DFT results

r²SCAN predicts that Pt4Cu3Al [I4/mmm] has a cell parameter a of 3.983 Å, a c of 13.73 Å, a volumetric mass density of 15.21 g/cm3 and an average nearest-neighbor distance of 2.618 Å.
r2SCAN+D3(BJ) gives Pt3Se4Te2 [Cm] (at 3 gigapascals) a cell parameter a of 11.85 Å, a b-axis length of 3.836 Å, a c of 8.239 Å, a volumetric mass density of 10.27 g/cm3, an average nearest-neighbor distance of 2.551 Å and a shortest center-to-vertex distance in the Pt coordination polyhedron of 2.502 Å.
HSE gives Cs5AuO2Te [P4/mmm] (-1.5% [001] uniaxial strain) a cell parameter a of 6.031 Å, a c of 9.702 Å, a volumetric mass density of 4.805 g/cm3, an average nearest-neighbor distance of 2.770 Å, a shortest center-to-vertex distance in the Te coordination polyhedron of 3.973 Å and a longest Te–X distance (X = first-shell neighbor) of 4.264 Å.
rev-vdW-DF2 gives H2MnO2 [C2/m] a cell parameter a of 5.722 Å, a b-axis length of 3.317 Å, a c of 4.626 Å, a volumetric mass density of 3.365 g/cm3, an average nearest-neighbor distance of 1.222 Å and a conventional-cell β of 90.22 °. Experiment gives H2MnO2 (trigonal, P-3m1) a density of 3258 kg/m³ (286 K).
r2SCAN+D3(BJ) predicts that NbS2 (niobium(IV) sulfide) [P-6m2] has a cell parameter a of 3.330 Å, a c of 6.512 Å, a volumetric mass density of 4.168 g/cm3, an average nearest-neighbor distance of 2.470 Å, a shortest center-to-vertex distance in the S coordination polyhedron of 2.470 Å and a longest S–X distance (X = first-shell neighbor) of 2.470 Å. As measured, NbS2 (P-6m2) has a = 3.29 Å (film, 1 layer, 30 K, LEED). As measured, NbS2 (phase not stated) has a density of 4.4 g/cm³.
r²SCAN predicts that SrAg6F8 [R-3] (remark: doubtful) has a cell parameter a of 9.484 Å and a c of 9.028 Å.
HSE gives AgCuCdSiTe4 [I-4] (under biaxial strain of -0.8% in the (001) plane) a cell parameter a of 6.209 Å, a c of 12.33 Å, a volumetric mass density of 5.746 g/cm3, an average nearest-neighbor distance of 2.611 Å, a shortest center-to-vertex distance in the Ag coordination polyhedron of 2.769 Å and a longest Ag–X distance (X = first-shell neighbor) of 2.769 Å.
GGA-PBEsol gives MnPd5 [Amm2] a cell parameter a of 4.470 Å, a b-axis length of 8.179 Å, a c of 4.739 Å, a volumetric mass density of 11.25 g/cm3, an average nearest-neighbor distance of 2.718 Å and a shortest center-to-vertex distance in the Pd coordination polyhedron of 2.709 Å.
GGA-PBEsol predicts that Bi3Te2S2 [C2/m] has a cell parameter a of 15.44 Å, a b-axis length of 4.384 Å, a c of 7.049 Å, a volumetric mass density of 6.939 g/cm3, an average nearest-neighbor distance of 2.878 Å and a conventional-cell β of 108.4 °.
HSE06+D3 predicts that CdI2-type silicon(IV) sulfide [P-3m1] has a cell parameter a of 3.257 Å, a c of 5.969 Å, a volumetric mass density of 2.792 g/cm3, an average nearest-neighbor distance of 2.288 Å, a shortest center-to-vertex distance in the S coordination polyhedron of 2.288 Å and a longest S–X distance (X = first-shell neighbor) of 2.288 Å. In the lab, SiS2 (Ibam) shows a density of 2020 kg/m³ (298 K).
GGA-PBEsol gives RhCo3Ni2Al6 [I4/mmm] a cell parameter a of 4.060 Å, a c of 17.15 Å, a volumetric mass density of 6.566 g/cm3 and an average nearest-neighbor distance of 2.467 Å.
r2SCAN+D3(BJ) predicts that HfZrTiTe6 [Cm] has a cell parameter a of 15.02 Å, a b-axis length of 3.907 Å, a c of 9.518 Å, a volumetric mass density of 6.763 g/cm3, an average nearest-neighbor distance of 2.827 Å and a conventional-cell β of 107.8 °.
r2SCAN+D3(BJ) predicts that TaNO2F6 [C2/m] (remark: doubtful) has a cell parameter a of 8.887 Å, a b-axis length of 5.996 Å, a c of 4.989 Å and a conventional-cell β of 91.69 °.
r²SCAN gives HfTi4N5 [Immm] (-0.5% uniaxial strain along [010]) a cell parameter a of 3.048 Å, a b-axis length of 4.286 Å, a c of 15.24 Å, a volumetric mass density of 7.339 g/cm3, an average nearest-neighbor distance of 2.127 Å and a shortest center-to-vertex distance in the Ti coordination polyhedron of 2.112 Å.
r2SCAN+rVV10 predicts that Ge3Bi2Te6 [R3m] has a cell parameter a of 4.239 Å, a c of 64.69 Å, a volumetric mass density of 6.933 g/cm3, an average nearest-neighbor distance of 2.935 Å, a shortest center-to-vertex distance in the Ge coordination polyhedron of 2.810 Å and a longest Ge–X distance (X = first-shell neighbor) of 2.819 Å. In the lab, Ge3Bi2Te6 (R3m) shows a = 4.273 Å (powder X-ray diffraction) and a density of 7.15 g/cm³ (directly measured density).
HSE gives SnCd3STe3 [P3m1] (under biaxial strain of +1.6% in the (11-20) plane) a cell parameter a of 4.760 Å, a c of 14.33 Å, a volumetric mass density of 5.225 g/cm3, an average nearest-neighbor distance of 2.776 Å, a shortest center-to-vertex distance in the S coordination polyhedron of 2.565 Å and a longest S–X distance (X = first-shell neighbor) of 2.754 Å.
r2SCAN+D3(BJ) gives Zr3SnSe6Te2 [P1] a cell parameter a of 6.707 Å, a b-axis length of 7.744 Å, a c of 7.841 Å, a volumetric mass density of 5.537 g/cm3, an average nearest-neighbor distance of 2.699 Å and a shortest center-to-vertex distance in the Se coordination polyhedron of 2.624 Å.
HSE predicts that Sr2ZrPbO6 [C2/m] has a cell parameter a of 10.11 Å, a b-axis length of 5.861 Å, a c of 5.872 Å, a volumetric mass density of 6.676 g/cm3 and an average nearest-neighbor distance of 2.172 Å.
HSE06+D3 gives C2ZnN2S2 [C2/m] (at 0.5 gigapascals) a cell parameter a of 11.93 Å, a b-axis length of 3.511 Å, a c of 5.622 Å, a volumetric mass density of 2.562 g/cm3, an average nearest-neighbor distance of 1.489 Å and a S-site bond distance averaged over the first neighbor shell of 1.661 Å.
r2SCAN+D3(BJ) predicts that W3MoS8 [Imm2] (under biaxial strain of -3% in the (010) plane) has a cell parameter a of 3.074 Å, a b-axis length of 25.04 Å, a c of 5.325 Å, a volumetric mass density of 7.325 g/cm3, an average nearest-neighbor distance of 2.384 Å and a shortest center-to-vertex distance in the W coordination polyhedron of 2.380 Å.
rev-vdW-DF2 gives hexagonal mercury monoxide (remark: doubtful) a cell parameter a of 3.624 Å, a c of 8.780 Å and an average nearest-neighbor distance of 2.080 Å. Experimentally, it has a = 3.577, c = 8.681 Å (trigonal).
HSE gives LiAgAlGaS4 [I-4] a cell parameter a of 5.665 Å, a c of 10.36 Å, a volumetric mass density of 3.395 g/cm3 and an average nearest-neighbor distance of 2.325 Å.
r²SCAN gives Ti3Co2Cu [P4/mmm] a cell parameter a of 2.969 Å, a c of 9.049 Å, a volumetric mass density of 6.766 g/cm3 and an average nearest-neighbor distance of 2.571 Å.
r²SCAN predicts that V3Cr2C2N3 [R3m] has a cell parameter a of 2.939 Å, a c of 36.09 Å, a volumetric mass density of 5.959 g/cm3 and an average nearest-neighbor distance of 2.050 Å.